Calculated properties

Task: estimate the HSE06 result for Ni<sub>4</sub>ReY in F-43m, cubic.
Answer: net magnetization 0.75 Bohr magnetons per atom

Task: estimate the SCAN result for Ag2MnCl4 in I-4.
Answer: net magnetization 0.71 Bohr magnetons per atom

Task: estimate the PBEsol result for Ag<sub>7</sub>Co<sub>3</sub> in C2/m, monoclinic (on the lattice of Co3Pt7).
Answer: net magnetization 0.46 Bohr magnetons per atom

Q: What does r2SCAN give for AuCo<sub>8</sub>Hf<sub>3</sub> in R3m, rhombohedral?
A: The net magnetization is 0.83 Bohr magnetons per atom.

Task: estimate the BEEF-vdW result for V<sub>2</sub>CrCN<sub>2</sub> in Fmmm, orthorhombic (+0.5% biaxial strain in the (001) plane).
Answer: net magnetization 0.00 Bohr magnetons per atom

Task: estimate the optB86b-vdW result for SiMnSe<sub>4</sub> in C2/m, monoclinic (-0.5% biaxial strain in the (100) plane).
Answer: net magnetization 0.47 Bohr magnetons per atom

Task: estimate the WC result for MgMn<sub>2</sub>Ti in P4/mmm, tetragonal (remark: doubtful).
Answer: net magnetization 0.90 Bohr magnetons per atom

Q: What does r2SCAN give for NpAsTe in P4/nmm, tetragonal?
A: The net magnetization is 1.19 Bohr magnetons per atom.

Experiment gives unstrained Gd2C (anti-CdCl2-type layered rhombohedral, R-3m) a saturation moment per atom of 5.2 μB (single crystal, 2 K, vibrating sample magnetometry).
Q: What does PBEsol+U give for digadolinium carbide in R-3m, rhombohedral (-2% uniaxial strain along [0001])?
A: The net magnetization is 5.15 Bohr magnetons per atom.

Q: What does r2SCAN give for Ni<sub>12</sub>Pt<sub>3</sub>Fe in P4/mmm, tetragonal (on the lattice of FeCo3Ni12)?
A: The net magnetization is 0.78 Bohr magnetons per atom.

Task: estimate the PBEsol result for V<sub>3</sub>ZrN<sub>4</sub> in Cmmm, orthorhombic.
Answer: net magnetization 0.08 Bohr magnetons per atom

Q: What does rev-vdW-DF2 give for Rh2CoPtAl4 in R-3m?
A: The net magnetization is 0.13 Bohr magnetons per atom.

Q: What does r2SCAN give for Pb2NiAsO6 in I4/mmm?
A: The net magnetization is 0.00 Bohr magnetons per atom.

Q: What does HSE06 give for RbCoBiCl6 in P312 (spins alternating (10-11) planes)?
A: The net magnetization is 0.00 Bohr magnetons per atom.

Task: estimate the HISS result for Sn<sub>6</sub>Ru<sub>5</sub>Mn in C2/m, monoclinic.
Answer: net magnetization 0.64 Bohr magnetons per atom

Task: estimate the GAM result for Ca3RuO6 in C2/m (on the lattice of Ba3RuO6).
Answer: net magnetization 0.20 Bohr magnetons per atom

Q: What does PBEsol give for Co<sub>5</sub>Zr in F-43m, cubic (-3.6% uniaxial strain along [111], other dimensions held)?
A: The net magnetization is 1.04 Bohr magnetons per atom.

Q: What does mBEEF give for Mn<sub>2</sub>BaF<sub>6</sub> in P-31m, trigonal (spins up-up-down)?
A: The net magnetization is 0.37 Bohr magnetons per atom.

Q: What does HSEsol give for FeSbO4 in I41md (spins alternating (001) planes)?
A: The net magnetization is 0.00 Bohr magnetons per atom.

Task: estimate the r2SCAN+rVV10 result for MnAu<sub>4</sub>S<sub>4</sub> in I-42m, tetragonal.
Answer: net magnetization 0.43 Bohr magnetons per atom

Task: estimate the WC result for Co<sub>7</sub>Rh in Fm-3m, cubic.
Answer: net magnetization 1.55 Bohr magnetons per atom

Task: estimate the HSE06 result for Zn<sub>2</sub>Co<sub>3</sub>B<sub>2</sub> in Cmmm, orthorhombic (remark: doubtful: the cell isn't fully relaxed).
Answer: net magnetization 0.55 Bohr magnetons per atom

Q: What does r2SCAN give for CuLaSb<sub>2</sub>O<sub>7</sub>Cl in P4/mmm, tetragonal?
A: The net magnetization is 0.09 Bohr magnetons per atom.

Q: What does HSE06 give for Na2SrMnP2O8 in P-3m1 (on the lattice of Na2BaMnP2O8)?
A: The net magnetization is 0.36 Bohr magnetons per atom.